DFT results

formula; space group; case; method; remark; result; lab value
delafossite cuprous aluminate; #166; uniaxial [0001] strain of -2%; HSE06 hybrid DFT; -; cell volume per atom 9.9 Å³ per atom; unstrained CuAlO2 (R-3m): volume = 10.04 Å³/atom (diffraction)
USbS; #139; -; N12; -; theoretical VBM–CBM gap 0.00 eV; -
AgAlP2SeS5; #1; -; r2SCAN+D3(BJ); -; CBM effective mass 0.39 m₀; -
Au2Zn2F7; #12; -; DFT (PBEsol); -; "mass per unit volume 5.498 g/cm^3; average nearest-neighbor distance 1.970 Å; lattice parameter along the a axis 6.263 Å; b 9.218 Å; cell length c 6.881 Å; β (conventional cell) 90.60 degrees"; -
Rh7Zn; Fm-3m; -; HSE12s; -; cell volume per atom 13.4 Å³ per atom; -
CdSnSeTe; #186; -; vdW-DF; -; CBM effective mass 0.15 m₀; -
Sr2IrPtSi2; #115; +1.8% shear deformation between [100] and [001]; PET-OMat-S (machine-learned potential); -; "E(ε) − E(0) 3.056 meV per atom; tangential stress -0.270 GPa"; -
Mn3FePt2Ni6; #25; -; MACE-MPA-0 (machine-learned potential); -; "G_VRH 87.99 GPa; Hill Young's modulus E_H 226.3 GPa; Poisson's ratio from the Hill-averaged bulk and shear moduli 0.286; longitudinal wave speed c_L in a polycrystal 5.258 km/s; transverse elastic wave velocity in the polycrystal 2.878 km/s; θ_D from elastic constants 411.2 K"; -
As2S2Se; #160; -1% biaxial strain parallel to (0001); r2SCAN+D3(BJ); -; "hole effective mass (harmonic mean over directions) 1.189 m₀; E(ε) − E(0) 2.105 meV per atom; mean in-plane stress σ_∥ (positive = tensile) -1.571 GPa"; -
Ni4InSn2Sb; #139; -; HISS; -; theoretical VBM–CBM gap 0.00 eV; -
Al2Ru; #123; -; r2SCAN meta-GGA; -; "mass per unit volume 5.152 g/cm^3; average nearest-neighbor distance 2.533 Å; lattice parameter along the a axis 4.193 Å; cell length c 2.841 Å; mean bond length between the Ru site and its 10 nearest neighbours 2.594 Å"; Al2Ru (Fddd): density = 6.206 g/cm³ (X-ray)
V3Mn5Co3Zn; #156; -; DFT (PBEsol); -; "near-Fermi-level density of states (DOS, window half-width ≈ 0.4 eV) 1.244 states/eV per atom; spin polarization near E_F -2.05 %; maximum local spin moment 0.589 Bohr magnetons"; -
Sr2UCu2S5; C2/m; +2% uniaxial strain along [001]; HISS; -; theoretical VBM–CBM gap 1.72 eV; -
LaMoN3; #11; -1% biaxial strain parallel to (001); CHGNet 0.3.0 (machine-learned potential); -; cell volume per atom 17.1 Å³ per atom; -
Mg6TiSe8; Fm-3m; -; TM; -; hole effective mass (harmonic mean over directions) 0.463 m₀; -
Zr2Nb2CN; #156; -; PET-OMAD-S (machine-learned potential); -; lowest optical-branch frequency at the BZ center (negative for an imaginary mode) 47.53 1/cm; -
carbon dioxide phase III; -; +0.75% biaxial strain parallel to (010); rVV10; -; cell volume per atom 14.1 Å³ per atom; unstrained CO2 (Pa-3): volume = 14.82 Å³/atom (150 K, diffraction)
Sc5Ag4Al; #123; -; MACE-MPA-0 (machine-learned potential); without LO-TO splitting; highest-frequency Γ mode without LO–TO splitting 250 1/cm; -
Fe6Ga2N; Fm-3m; -; vdW-DF-cx; -; theoretical VBM–CBM gap 0.00 eV; -
AsTe; #63; -; SCAN+rVV10; -; theoretical VBM–CBM gap 0.00 eV; -
ZrPt2Si2; #139; -; SevenNet-l3i5 (machine-learned potential); -; "stiffness matrix element C11 63.27 GPa; stiffness matrix element C12 249.2 GPa; stiffness matrix element C13 160.3 GPa; stiffness matrix element C33 280.1 GPa; stiffness matrix element C44 28.67 GPa"; -
ordered LaAl0.5Ga0.5O3; #148; -; r2SCAN meta-GGA; doubtful; hole effective mass (harmonic mean over directions) 1.635 m₀; -
MoPtPdSi3; P4mm; at 20 GPa; rSCAN; -; near-Fermi-level density of states (DOS, window half-width ≈ 0.2 eV) 0.609 states/eV per atom; -
CrRh2Pb; #139; -1% biaxial strain parallel to (001); r2SCAN meta-GGA; -; "near-Fermi-level density of states (DOS, window half-width ≈ 0.4 eV) 0.533 states/eV per atom; maximum local spin moment 3.351 Bohr magnetons; E(ε) − E(0) 1.953 meV per atom; mean in-plane stress σ_∥ (positive = tensile) -2.029 GPa"; -
kotulskite (PdTe); P63/mmc; +0.75% shear strain between [1-100] and [0001]; SevenNet-0 (machine-learned potential); -; lowest optical-branch frequency at the BZ center (negative for an imaginary mode) 47.91 1/cm; -
RbMnC3N3; #225; -; SevenNet-0 (machine-learned potential); -; cell volume per atom 16.0 Å³ per atom; RbMnC3N3 (P21/c): volume = 17.48 Å³/atom (293 K, diffraction)
KAuCl4; P21/c; +0.8% uniaxial strain along [010]; WC; doubtful; hole effective mass (harmonic mean over directions) 3.029 m₀; -
LiHg2InSe2S2; #81; +1% biaxial strain parallel to (001); HSE06 hybrid DFT; -; theoretical VBM–CBM gap 1.53 eV; -
Mg5BeNiS8; #71; -; r2SCAN meta-GGA; -; hole effective mass (harmonic mean over directions) 0.797 m₀; -
Fe13Ga3; #38; external pressure of 10 GPa; WC; -; "near-Fermi-level density of states (DOS, window half-width ≈ 0.4 eV) 0.901 states/eV per atom; spin polarization near E_F -14.01 %; maximum local spin moment 2.351 Bohr magnetons"; -
Na2PdCl6 (sodium hexachloropalladate); #148; -; rev-vdW-DF2; without LO-TO splitting; highest-frequency Γ mode without LO–TO splitting 330 1/cm; -
CSe2; Cmce; at 4 GPa; HSE06+D3(BJ); -; "theoretical minimum vertical band gap 1.797 eV; hole effective mass (harmonic mean over directions) 0.382 m₀; G_VRH 10.93 GPa; Hill Young's modulus E_H 28.76 GPa; Poisson's ratio from the Hill-averaged bulk and shear moduli 0.316"; -